Computed values

When FeNi<sub>2</sub> (Immm, no. 71) is calculated with r2SCAN meta-GGA, the atomic volume is 11 Å3/atom.
When Bi<sub>3</sub>GaTa<sub>12</sub>O<sub>36</sub> (Cm, no. 8) is calculated with r2SCANh, the atomic volume is 13 Å3/atom.
When Zn<sub>8</sub>Sc<sub>15</sub>GaO<sub>32</sub> (R-3m, no. 166) (no spin) is calculated with HSE06 hybrid DFT, the atomic volume is 12 Å3/atom.
When La3AuN (Pnma, orthorhombic) is calculated with r2SCAN+rVV10, the atomic volume is 25 Å3/atom.
We ran HSEsol on SrMg<sub>7</sub>Cd<sub>8</sub>Te<sub>8</sub>Se<sub>8</sub> (P1, no. 1) and found that its atomic volume is 31 Å3/atom.
When InSnBr3 (R3c) is calculated with r2SCAN meta-GGA, the atomic volume is 38 Å3/atom.
When orthorhombic ZnSnN2 (Pna21) is calculated with r2SCAN+rVV10, the atomic volume is 13 Å3/atom.
When Ti<sub>5</sub>Rh<sub>6</sub>Ge (P2/m, no. 10) is calculated with r2SCAN meta-GGA, the atomic volume is 15 Å3/atom.
We ran HSE06 hybrid DFT on Mg<sub>5</sub>VO<sub>6</sub> (C2/m, no. 12) and found that its atomic volume is 9 Å3/atom.
We ran r2SCAN meta-GGA on CuAl<sub>5</sub>Se<sub>8</sub> (F-43m, no. 216) and found that its atomic volume is 21 Å3/atom.
We ran r2SCAN+rVV10 on Bi<sub>8</sub>Te<sub>3</sub> (R-3m, no. 166) and found that its atomic volume is 35 Å3/atom.
We ran r2SCAN meta-GGA on EuOs2P2 (I4/mmm) and found that its atomic volume is 18 Å3/atom.
We ran r2SCAN meta-GGA on Li3V5O8 (R-3m) and found that its atomic volume is 9 Å3/atom.
When Sm<sub>2</sub>Mn<sub>2</sub>O<sub>7</sub> (Fd-3m, no. 227) is calculated with r2SCAN meta-GGA, the atomic volume is 12 Å3/atom.
We ran HSE06 hybrid DFT on Ni<sub>2</sub>O(SO<sub>4</sub>) (C2/m, no. 12) and found that its atomic volume is 12 Å3/atom.
When PrSi<sub>2</sub> (I4<sub>1</sub>/amd, no. 141) is calculated with r2SCAN meta-GGA, the atomic volume is 21 Å3/atom.
We ran GGA-PBEsol on Li2BaAu3 (Cmcm) and found that its atomic volume is 21 Å3/atom.
When Pb3GeO5 (P21) is measured, the volume is 16.69 Å³/atom (diffraction). We ran r2SCAN meta-GGA on Pb3GeO5 (P21) and found that its atomic volume is 17 Å3/atom.
As measured, CeRh3B2 (P6/mmm) has a volume of 13.46 Å³/atom (diffraction). We ran r2SCAN meta-GGA on CeRh3B2 (P6/mmm) and found that its atomic volume is 13 Å3/atom.
When La<sub>3</sub>Cu<sub>4</sub>Si<sub>4</sub> (Immm, no. 71) is calculated with r2SCAN meta-GGA, the atomic volume is 19 Å3/atom.
We ran r2SCAN+rVV10 on Li<sub>2</sub>Mg<sub>3</sub>Si<sub>2</sub> (R-3m, no. 166) and found that its atomic volume is 18 Å3/atom.
We ran HSEsol on AgCuHgSiSe<sub>4</sub> (I-4, no. 82) and found that its atomic volume is 23 Å3/atom.
When Hf4Bi3Te (Pmmn) is calculated with r2SCAN+rVV10, the atomic volume is 26 Å3/atom.
When AuGaTe (P-3m1) is calculated with r2SCAN meta-GGA, the atomic volume is 30 Å3/atom.
When NaTlO2 (R-3m) is calculated with r2SCAN meta-GGA, the atomic volume is 13 Å3/atom.
When TlAgO<sub>2</sub> (R-3m, no. 166) is calculated with HSE06 hybrid DFT, the atomic volume is 16 Å3/atom.
We ran r2SCAN+rVV10 on BaCo (R-3m, no. 166) and found that its atomic volume is 31 Å3/atom.
When Ti<sub>6</sub>ZnSn (P-6m2, no. 187) is calculated with GGA-PBEsol, the atomic volume is 17 Å3/atom.
We ran r2SCAN+U on FeCrO<sub>3</sub> (R-3, no. 148) and found that its atomic volume is 10 Å3/atom.
When double perovskite NaLaMgTeO<sub>6</sub> is calculated with r2SCAN meta-GGA, the atomic volume is 12 Å3/atom.
When ordered CdTe<sub>0.2</sub>S<sub>0.8</sub> (I-4, no. 82) is calculated with r2SCAN meta-GGA, the atomic volume is 27 Å3/atom.
When GeTe (Fm-3m) is measured, the volume is 27.16 Å³/atom (diffraction). We ran optB86b-vdW on alpha-GeTe (R3m) and found that its atomic volume is 27 Å3/atom.